According to PBEsol, ScTe (P63/mmc) (-0.75% biaxial strain in the (10-10) plane) has a volume of 24 Å³/atom. In experiments on unstrained ScTe (P63/mmc), the volume is 24.71 Å³/atom (293 K, diffraction). According to rev-vdW-DF2, HfTiBr6 (P-31m) (+4.5% biaxial strain in the (11-20) plane) (remark: doubtful) has a volume of 31 Å³/atom.